Formula	Symmetry	System	Functional	Result	experiment
tetragonal BiOCl	No. 129	nanosheet, 1-layer	rev-vdW-DF2	hole effective mass (harmonic mean over directions) 0.827 mₑ	-
M'-type GdTaO4	-	-	PBEsol	a-axis lattice constant 5.155 Å; b 5.476 Å; lattice parameter c 5.336 Å	a = 5.17 Å (on the paper's own axes)
titanium niobium silicide TiNbSi	No. 157	Mo incorporated on the Ti sublattice, on 1 of 9 sublattice sites	r²SCAN	ΔE_sub 0.95 eV	-
zirconium titanium nitride ZrTi4N5	No. 87	P incorporated on the N sublattice (next to 5 Ti and 1 Zr), on 1 of 15 sublattice sites	PBEsol	a-axis lattice constant 6.870 Å; lattice parameter c 4.345 Å; ⟨d⟩ from the doped site to its 6 NNs 2.336 Å; per-atom volume change ΔV/V0 3.882 %	-
Ag3Cu2Al3	P3m1	(11-20) surface, 7.1 Å film	PBEsol	theoretical electronic band gap 0.00 eV	-
Ta-Mo compound Ta5Mo2	No. 166	-	r²SCAN	a-axis lattice constant 4.624 Å; lattice parameter c 19.56 Å; volumetric mass density 15.08 g cm⁻³; mean nearest-neighbour distance 2.728 Å; separation of the closest pair of atoms 2.694 Å	-
titanium platinum selenide TiPtSe4	No. 12	nanosheet, 1-layer	r2SCAN+D3(BJ)	E_vac − E_CBM 4.81 eV	-
CuNiSbS3	P212121	(010) surface, 11.1 Å film	PBEsol	E_vac − E_CBM 5.08 eV	-